Calculated properties

crystal, symmetry, functional, bulk modulus B [GPa], measured
CaYZn4, "Imm2, orthorhombic", r2SCAN, 59, -
Ba3Ir, "P63/mcm, hexagonal", r²SCAN+D3, 9, -
C5TiW4, "P-6m2, hexagonal", r2SCAN, 375, -
Hf9N10, "C2/m, monoclinic", r2SCAN, 256, -
Ga2SbSe, "P-3m1, trigonal", r²SCAN+D4, 36, -
C2UW, "Pnma, orthorhombic", r2SCAN, 254, -
O3TiV, "R-3, rhombohedral", r²SCAN+U, 190, -
Ag11Sb, "C2/m, monoclinic", r2SCAN, 93, -
Li2Mo3Se4, P1, r2SCAN, 61, -
BeF4Sr, "P21/c, monoclinic", r2SCAN, 60, -
Cs2KCa2F7, I4/mmm, r²SCAN+rVV10, 45, -
CNZr2, "R-3m, rhombohedral", PBEsol, 253, -
ordered In0.5Al0.5Sb, "P-4m2, tetragonal", r²SCAN+rVV10, 52, -
SnGe2, Imm2, r2SCAN, 59, -
Ge10LiMoSe4Te8, "Cm, monoclinic", r²SCAN+rVV10, 38, -
aragonite CaCO3, Pnma, r2SCAN, 77, "bulk modulus 65.4 GPa (aragonite, powder, 298 K, high-pressure synchrotron X-ray diffraction)"
CaLu2ZrSeS5, Cm, r2SCAN, 44, -
Ru3Ta, "Pm-3m, cubic", r2SCAN, 299, -
Zr(CO3)(OH)2, P21, r2SCAN, 90, -
HoLiTe2, "I41/amd, tetragonal", r2SCAN, 39, -
GaIr2Ta, "I4/mmm, tetragonal", r2SCAN, 278, -
In4S4Ti, "P21/c, monoclinic", r²SCAN+rVV10, 20, -
Si2ON2, Aea2, r2SCAN, 178, -
CaTi2O5, Cmcm, r2SCAN, 148, -
Bi3S6Sb, "P21/m, monoclinic", r²SCAN+rVV10, 36, -
LuV31C31H, C2/m, r2SCAN, 294, -
Ge2MgNd2, "P4/mbm, tetragonal", r2SCAN, 71, -
ordered CsSn0.25Ge0.25Si0.5, "C2/c, monoclinic", r²SCAN+rVV10, 16, -
In5IrLa3, "P-62m, hexagonal", r2SCAN, 65, -
GeS3Si, "P21/c, monoclinic", r²SCAN+rVV10, 21, -
tetragonal Ge3Nb5, -, PBEsol, 195, -
Cu2O11Ta4, "P-1, triclinic", r2SCAN, 192, -